Computed values

vdW-DF3-opt1 predicts that RuPdO2 (space group R-3m) has a cell volume per atom of 11.3 Å3/atom. r2SCAN+D4+SOC predicts that Cd5Cu (space group P4/mmm) has a cell volume per atom of 19.3 Å3/atom. vdW-DF-C09 gives TiNbPt6 (space group P4/mmm) a cell volume per atom of 15.2 Å3/atom. When SnO2 (P42/mnm) is measured, the volume is 11.92 Å³/atom (diffraction). HSE06 predicts that rutile SnO2 has a cell volume per atom of 12.0 Å3/atom.